First-principles data

SnS2 [I-42d, no. 122] / PET-OMat-S+D3(BJ) (machine-learned potential) (remark: doubtful: it relaxed to a cell whose proportions differ from the given one's by over 8%) / lowest optical phonon at the zone centre (negative if imaginary): 72.69 cm⁻¹
Sc2GeHfO6 [R-3, no. 148], at 3 GPa / DFT-r2SCAN / hole mass (harmonic mean over directions): 1.237 m_e
ZrSiO4 [P21/c] / DFT-r2SCAN / volume: 10.0 Å³/atom [experiment: ZrSiO4 (I41/amd): volume 10.93 Å³/atom (diffraction)]
Ba3Ti2SnO9 [Cmmm, no. 65], +2.4% [100] uniaxial strain / DFT-r2SCAN / longest distance from Ba to its first shell of neighbours: 2.923 Å / mean transverse strain: -0.517 %